[LAK] W₃MoS₈ [Imm2], neutral vacancy on the W sublattice (site 1 of 2), supercell of 24 atoms (remark: doubtful: the moment doesn't fit the electron count, so bands are partly filled on this k-mesh): net μ_spin per cell = 1.437 μ_B, maximum local spin moment = 0.419 μ_B
[HSE06@PBE] Al3PSb2 [Imm2], (100) surface, 4.2 Å film: calculated lowest direct band-gap energy E_dir = 2.392 eV
[DFT-PBEsol] Ga₃Al₂P₄As (010) [Cm], thickness t = 7.8 Å: specific surface energy = 0.87 J m-2
[DFT-PBEsol] Sr₂Bi (100) [I4/mmm], thickness t = 10.1 Å: calculated band-gap energy = 0.00 eV
[DFT (LDA)] NbW₃Te₆S₂, 2D sheet (remark: doubtful: it includes the strain energy of another functional's geometry): ΔE_mix vs. isostructural 2D W₂Te₃S and 2D Nb₂Te₃S = 9.682 meV/atom
[DFT-PBEsol] wurtzite zinc(II) selenide [P6₃mc], neutral H at an interstitial site, supercell of 36 atoms: net μ_spin per cell = 1 μ_B, maximum local spin moment = 0.152 μ_B
[DFT-PBE] Sc₄InN₅ [I4/mmm] (remark: without LO-TO splitting): ω_max(Γ) = 616 1/cm
[SevenNet-0 (machine-learned potential)] HfTiGa₄ [I4̄m2], neutral vacancy on the Ga sublattice (next to 6 Ga, 4 Hf and 2 Ti), supercell size: 24 atoms, reference: pure elements: energy of formation = 1.58 eV
[DFT-PBEsol] Fe₂PtPd (110) [Pmmm], thickness t = 8.7 Å: density of states within about 0.2 eV of the Fermi energy = 0.917 states/eV per atom, spin polarization ratio near the Fermi energy = -61.51 %, maximum local spin moment = 3.006 μ_B
[DFT-PBEsol] Pt6STe5 [Cm], (010) surface, 5.8 Å film: density of states within about 0.2 eV of the Fermi energy = 0.476 states/eV per atom
[DFT-PBE] InGa2B3N3P3 [P31m] (remark: doubtful: the gap is so narrow that the bands may be inverted): electron effective mass = 0.20 mₑ
[DFT-r2SCAN] Y₂Re₂AlSb (010) [Amm2], thickness t = 6.3 Å: specific surface energy = 1.80 J m-2
[DFT-PBE] C11b NbSi2 [I4/mmm], (100) surface, 4.9 Å film: average nearest-neighbor distance = 2.579 Å, vertical distance between the film's topmost and bottommost nuclei = 3.020 Å, minimum atomic pair distance r_min = 2.559 Å
[r2SCAN+D3(BJ)] Ga₄PAs₂Sb [R3m], Te substituting for Sb, 1-in-4 replacement (remark: doubtful: it includes the strain energy of another functional's geometry): substitution energy E_sub = 0.28 eV
[MACE-MPA-0 (machine-learned potential)] half-Heusler LuPtBi (110), thickness t = 11.8 Å: specific surface energy = 0.90 J m-2
[DFT-PBE] TaW [Cmmm], Mo substituting for W, 6.25% Mo-doped: density of states within about 0.4 eV of the Fermi energy = 0.725 states/eV per atom
[DFT-PBE] YO [Fm-3m], (001) surface, 9.6 Å film: electron work function = 3.24 eV
[DFT-PBEsol] Mo₃CrN₄ [P6̄m2] (remark: doubtful): density of states within about 0.4 eV of the Fermi energy = 0.549 states/eV per atom
[DFT (LDA)] HInO2 [Pmn21]: lattice parameter a = 3.250 Å, b = 4.484 Å, c = 5.223 Å, ρ = 6.451 g cm⁻³, average nearest-neighbor distance = 1.432 Å [experimental value: a = 3.27, b = 4.56, c = 5.26 Å (diffraction, on the paper's own axes), density = 6.25 g/cm³ (X-ray density)]
[vdW-DF-cx] CsCl-type TiRu (remark: doubtful: it includes the strain energy of another functional's geometry): formation enthalpy = -0.76 eV per atom [experimental value: formation enthalpy = -154 kJ/mol (calorimetry)]
[HSE06@PBE] WSeTe [P6̄m2]: calculated largest Eg near the Fermi energy = 1.004 eV, calculated HOMO-LUMO energy gap ΔEHL = 1.004 eV
[DFT-PBE] rock-salt PbTe [Fm-3m], neutral Pb vacancy, 32-atom cell, Te-rich (remark: doubtful: it includes the strain energy of another functional's geometry): energy of formation = 1.01 eV
[HSE06@PBE] tin carbide [P6₃mc]: calculated largest Eg near the Fermi energy = 1.632 eV, calculated HOMO-LUMO energy gap ΔEHL = 1.632 eV
[DFT (LDA)] Ga3Al3PSb5 [P3m1], Sn substituting for Al (site 2 of 3), 1 in 9: lattice parameter a = 4.270 Å, c = 20.77 Å, mean dopant-site bond length (CN = 4) = 2.806 Å, ΔV/V (per-atom volumes) = 1.645 %
[DFT-PBE] HfZrN2 [P-6m2], neutral Zr-on-Hf antisite, 36-atom cell: density of states within about 0.4 eV of the Fermi energy = 0.246 states/eV per atom
[PBE+D3(BJ)] WTaSe3Te [P3m1], neutral W vacancy, 24-atom cell, from the pure elements: energy of formation = 4.49 eV
[DFT-r2SCAN] zirconium(IV) sulfide, As substituting for S in a sheet, doped with 12.5% arsenic, biaxially strained in-plane by +1% (remark: doubtful: the moment doesn't fit the electron count, so bands are partly filled on this k-mesh): calculated largest Eg near the Fermi energy = 0.855 eV, calculated HOMO-LUMO energy gap ΔEHL = 0.000 eV
[r2SCAN+D3(BJ)] alpha-arsenic(III) telluride: electron effective mass = 0.14 mₑ [experimental value: electron mass = 0.36 m_e (300 K)]
[PET-OMat-S (machine-learned potential)] Zr₆GaTe₂ [P6̄2m]: incompressibility = 108 GPa
[DFT-PBE] WTiO4 [Cmmm], (010) surface, 6.9 Å film: electron work function = 5.12 eV
[DFT-PBE] CoSBr [Pmmn], 2D sheet, number of layers: 1: density of states within about 0.2 eV of the Fermi energy = 0.311 states/eV per atom
[DFT-PBEsol] NiCuAl, thin film exposing the (110) face, thickness ~12 Å, Sn replacing the outermost Al atoms: calculated band-gap energy = 0.00 eV